Task: estimate the PBE+D3(BJ) result for Ga4Te2SeS (Pm).
Answer: transverse acoustic velocity vT in polycrystalline form 1.852 km/s and Debye temperature ΘD from the average sound velocity 205.5 K

Q: What does MACE-MPA-0 (machine-learned potential) give for Sn2Ge5Si (P3m1, trigonal) ([0001], [11-20] shear strain component = +1.2%)?
A: The energy relative to the unstrained structure is 0.308 meV atom⁻¹ and the shear component of the stress tensor is 0.319 GPa.

Task: estimate the GGA-PBEsol result for tantalum nitride (I41md, tetragonal).
Answer: average volume per atom 11 Å³ per atom
In the lab, TaN (P6/mmm) shows a volume of 11.28 Å³/atom (diffraction).

Q: What does revPBE+D3 give for Zn3SSeTe (P3m1, trigonal)?
A: The E_form is -0.6 eV per atom.

Q: What does PBE+D3(BJ) give for Sn3HfS2Se6 (P3m1, trigonal) (+1.6% (0001) biaxial strain, out-of-plane dimension fixed) (remark: doubtful)?
A: The harmonic mean of the directional hole effective masses is 0.565 m_e.

Task: estimate the GGA-PBE result for Sn2Co2MgS2 (C2/m, monoclinic) (biaxially strained by -4.5% in the (001) plane).
Answer: electronic DOS in a window of about ±0.2 eV centered on the Fermi energy 0.466 states/eV per atom, maximum spin magnetic moment on a single atom 0.000 μ_B, energy relative to the unstrained structure 27.66 meV atom⁻¹ and average in-plane stress (σxx + σyy)/2 (tensile > 0) -6.162 GPa

Q: What does GGA-PBEsol give for Ti2CN (R-3m, rhombohedral) (under uniaxial strain of +0.8% in the [0001] direction)?
A: The average volume per atom is 10 Å³ per atom.

Q: What does PET-MAD-S 1.6 (machine-learned potential) give for GaAl2PAs2 (I-4m2)?
A: The E_form is -0.6 eV per atom.

Task: estimate the rSCAN result for copper indium diselenide (P-4m2, tetragonal) (+2% (001) biaxial strain, out-of-plane dimension fixed).
Answer: computed VBM–CBM gap 0.0 eV
In the lab, unstrained CuInSe2 (chalcopyrite, I-42d) shows a band gap of 1.01 eV (quoted experimental gap-composition relation).

Task: estimate the WC result for MoWN2 (Pmm2, orthorhombic) (under uniaxial strain of -0.75% in the [100] direction).
Answer: computed VBM–CBM gap 0.0 eV

Task: estimate the GGA-PBEsol result for zincblende gallium antimonide (F-43m, cubic).
Answer: average volume per atom 29 Å³ per atom

Q: What does rSCAN give for Pt6GeSi2 (P-6, hexagonal) (biaxially strained by +3% in the (0001) plane)?
A: The electronic DOS in a window of about ±0.2 eV centered on the Fermi energy is 0.185 states/eV per atom.